Simulation summary

| Crystal | Space group | Case | Theory | Remark | Volume [Å³ per atom] | lab value |
|---|---|---|---|---|---|---|
| PuGa | I4/mmm | +2.25% uniaxial strain along [110] | SevenNet-0 (machine-learned potential) | doubtful | 22.9 | - |
| CaGe2S3 | P-3m1 | - | OFR2 | - | 20.5 | - |
| C16H22Br6F2N2Si | P-1 | - | HSE06+D3 | - | 12.1 | - |
| ordered W0.5Mo0.5O3 | Cmmm | - | DFT-PBEsol | - | 15.0 | - |
| Mo4CrSi3 | I4/mcm | -1% biaxial strain in the (100) plane | MACE-MPA-0 (machine-learned potential) | - | 13.5 | - |
| CaPdO3 | P63mc | - | MACE-MPA-0 (machine-learned potential) | - | 13.9 | - |
| Pb2CdSnS4 | R-3m | - | DFT-HSE06 | - | 24.4 | - |
| CrPd3 | I4/mmm | -0.8% biaxial strain in the (001) plane | DFT-r2SCAN | doubtful | 14.8 | - |
| Bi2Te3-type indium(III) telluride | - | - | vdW-DF-C09 | - | 30.3 | In2Te3 (F-43m): volume 35.18 Å³/atom (diffraction) |
| C13H11Br2N2Sb | Cm | +1% biaxial strain in the (001) plane | PET-MAD-S 1.6 (machine-learned potential) | - | 13.3 | unstrained C13H11Br2N2Sb (Cm): volume 12.23 Å³/atom (120 K, diffraction) |
| CsIrF6 | R-3m | - | DFT-PBEsol | - | 18.3 | - |
| boron oxide-II | - | - | MACE-MPA-0 (machine-learned potential) | - | 7.6 | B2O3 (P3121): volume 9.05 Å³/atom (diffraction) |
| Ir3PtAl4 | P2/m | - | PET-MAD-S 1.6 (machine-learned potential) | - | 14.0 | - |
| Na2GaI3 | C2/c | - | MACE-MPA-0 (machine-learned potential) | - | 35.9 | - |
| Zr6CN4O | C2 | +1.5% biaxial strain in the (001) plane | DFT-PBEsol | - | 12.2 | - |
| CdSiO3 | P21/c | -1% uniaxial strain along [010] | DFT-r2SCAN | - | 12.7 | unstrained CdSiO3 (P21/c): volume 12.62 Å³/atom (293 K, diffraction) |
| Mg3PN3 | P63/mmc | at 6 GPa | PBEsol+D3(BJ) | - | 12.0 | - |
| C2N2S | Pbca | +1% biaxial strain in the (100) plane | r2SCAN+D3(BJ) | - | 17.1 | unstrained C2N2S (Pbca): volume 18.88 Å³/atom (diffraction) |
| CaCu4In | F-43m | at 2 GPa | PET-OMAD-S (machine-learned potential) | - | 14.8 | - |
| ZrMn2Cu3 | P4/mmm | - | MACE-MPA-0 (machine-learned potential) | - | 14.8 | - |
| GeI4 | I-42m | - | r2SCAN+D3(BJ) | - | 43.9 | GeI4 (Pa-3): volume 42.02 Å³/atom (diffraction) |
| CuTlO2 | P-4m2 | - | MACE-MPA-0 (machine-learned potential) | - | 14.7 | - |
| In3Ag2Co2Sb3 | P3m1 | - | DFT-HSE06 | - | 21.2 | - |
| ordered ScSe0.2S0.8 | Immm | - | OFR2 | - | 17.8 | - |
| TiTa3B4 | Pmm2 | - | MACE-MPA-0 (machine-learned potential) | - | 11.1 | - |
| CaGa2AsPO7 | R3 | - | DFT-PBEsol | - | 14.9 | - |
| CsHI2 | I4/mcm | -0.5% uniaxial strain along [100] | DFT-HSE06 | - | 44.0 | - |
| IrGa2O6 | Pnnm | +2% uniaxial strain along [100] | DFT-PBEsol | - | 10.9 | - |
| K4ThS4 | C2/m | - | DFT-r2SCAN | - | 33.3 | - |
| C12H14MnN4O14 | P-1 | - | r2SCAN+rVV10 | - | 9.2 | volume 9.99 Å³/atom (297 K, diffraction) |
| Hf5TaVC3 | P3m1 | at 4.5 GPa | DFT-PBEsol | - | 15.1 | - |
| Fe3Pt2 | I4/mmm | - | PET-OMat-S (machine-learned potential) | - | 13.5 | - |